Simulation summary

Within hybrid DFT (HSE06), a thin film exposing the (11-20) face of Rh2CoAl (roughly 8 Å in thickness, outermost Al sites occupied by Pt) is found to have a computed band gap of 0.00 eV. Within DFT (LDA), the (001) surface of Ni4Au2Si7 (C2/m) (14.9 Å film) is found to have a work function of 4.90 eV. Within r2SCAN+D3(BJ), oxygen-site chlorine (ClO) (site 3 of 3) in double perovskite Sr2InSbO6 (substitution level 1/24) is found to have a substitution energy of 3.74 eV. Sulfur-site selenium (SeS) in IrSF (R3m) (substitution level 1/16) was studied in DFT-PBEsol (remark: doubtful: it includes the strain energy of another functional's geometry), where its substitution energy equals 0.69 eV. Within DFT (r2SCAN), Ni9Hf4Ti5 (P31m) is found to have a net magnetic moment of 0.12 μB per atom. Within DFT-PBEsol, NaInSe2 (R-3m) is found to have a volume of 23.8 Å³ per atom. When NaInSe2 (R-3m) is measured, the volume is 23.79 Å³/atom (diffraction). Within DFT-PBEsol, the (100) surface of Ag2ClBr (Fmm2) (5.6 Å film) is found to have an ionization potential of 5.92 eV. Ru2RhAl3 (1 1 0) (P4/mmm) (film thickness 6.3 Å) was studied in DFT-PBEsol, where its density of states within about 0.2 eV of the Fermi level equals 0.872 states/eV per atom. Within hybrid DFT (HSE06), Y4Ru2Ag (10-11) (R-3m) (film thickness 8.2 Å) is found to have a computed band gap of 0.00 eV. Within r2SCAN+SOC, hafnium-site copper (CuHf) in rock-salt HfN (substitution level 1/27) (remark: doubtful: it includes the strain energy of another functional's geometry) is found to have a substitution energy of 3.34 eV. Within DFT-PBEsol, Co3GaAl2In (C2/m) is found to have a net magnetic moment of 0.12 μB per atom. Si substituting for Sb in Cs2SbSnH (P-1) (1 in 6) was studied in DFT (r2SCAN), where its computed widest gap near the Fermi level equals 0.347 eV and its computed gap between filled and empty levels equals 0.347 eV. Gallium-site lithium (Li_Ga) in V6IrGa (Pm-3) (substitution level 1/4) was studied in DFT-PBEsol, where its density of states within about 0.4 eV of the Fermi level equals 0.954 states/eV per atom. Within hybrid DFT (HSE06), the (001) surface of Zr2TiO6 (P42/mnm) (14.1 Å film) is found to have an electron affinity of 1.47 eV. Within r2SCAN+D4, Na6OTe2 (P-3m1) is found to have a computed band gap of 2.04 eV. Sodium-site calcium (CaNa) (site 1 of 2) in Na3Mg2BiO6 (C2/m) (substitution level 1/12) was studied in DFT (r2SCAN), where its lattice constant a equals 5.454 Å, its lattice constant b equals 9.468 Å, its lattice constant c equals 5.700 Å, its mean distance from the doped site to its 6 nearest neighbours equals 2.355 Å and its change in volume per atom equals 1.325 %. Titanium-site hafnium (Hf_Ti) (site 5 of 5) in Ti7VSi8 (Pmmm) (7.14% Hf-doped) was studied in vdW-DF2, where its density of states within about 0.4 eV of the Fermi level equals 0.648 states/eV per atom. Within MS-PBEl, Au2SnBi (P-6m2) (remark: doubtful) is found to have a mean Fermi velocity of 7.994 10⁵ m/s. ScPtAgZn (1 1 0) (F-43m) (film thickness 9.0 Å) was studied in DFT-PBEsol, where its work function equals 4.18 eV. Within M06, 2H-MoSe2 is found to have a computed widest gap near the Fermi level of 2.091 eV and a computed gap between filled and empty levels of 2.091 eV. Experimentally, it has a band gap of 1.11 eV. Cs2RbKCd4Sb2As2 (P1) was studied in hybrid DFT (HSE06), where its density equals 5.092 g/cm³, its mean distance to the nearest neighbour equals 3.099 Å, its lattice constant a equals 9.542 Å, its lattice constant b equals 9.542 Å, its lattice constant c equals 10.04 Å and its mean distance from Rb to its 8 nearest neighbours equals 3.680 Å. A neutral aluminum-on-zirconium antisite (AlZr) in Zr2AlN (R-3m) (relative to the pure elements, supercell of 52 atoms) was studied in DFT-PBEsol, where its formation energy equals 2.01 eV. CuInS2 (Pna21) was studied in DFT (r2SCAN), where its mean electron effective mass equals 0.08 electron masses. Experiment gives CuInS2 (I-42d) an electron mass of 0.16 m_e. Within r2SCAN+D3(BJ), calcium-site silver (AgCa) (4-fold site) in Ca3SnF2 (Cmcm) (substitution level 1/12) is found to have a substitution energy of 3.19 eV.